Within PET-OMAD-S (machine-learned potential), NiAs2 in C2/c (+1% uniaxial strain along [001]) is found to have a volume per atom of 17 Å³ per atom. When unstrained NiAs2 (Pnnm) is measured, the volume is 16.29 Å³/atom (diffraction).

Within MACE-MPA-0 (machine-learned potential), TaAlO$_{4}$ in P2/c is found to have a volume per atom of 10 Å³ per atom. When TaAlO4 (C2/m) is measured, the volume is 11.73 Å³/atom (diffraction).